Computed values

CaIrGaSn (space group Cmc21) by PET-OMAD-S (machine-learned potential) => B0 75 GPa
NbNiAl2 (space group I-4m2) by PET-OMat-S (machine-learned potential) => B0 135 GPa
Rb2K2BeAs2 (space group R-3m) by PET-OMAD-S (machine-learned potential) => B0 15 GPa
Ca2CuNiSi4 (space group Imm2) by PET-OMat-S (machine-learned potential) => B0 77 GPa
Mg6NiO8 (space group Fm-3m) by MACE-MPA-0+D3(BJ) (machine-learned potential) => B0 142 GPa
Y5CS5 (space group C2/m) by SevenNet-0 (machine-learned potential) => B0 76 GPa
Ba2SrFeSn2O9 (space group P3m1) by MACE-MPA-0 (machine-learned potential) => B0 123 GPa
Fe (space group Fm-3m) by EAM (force field) => B0 52 GPa; vs experiment: Fe (alpha (bcc), Im-3m): bulk modulus 164 GPa (powder, 298 K, X-ray diffraction in diamond anvil cell)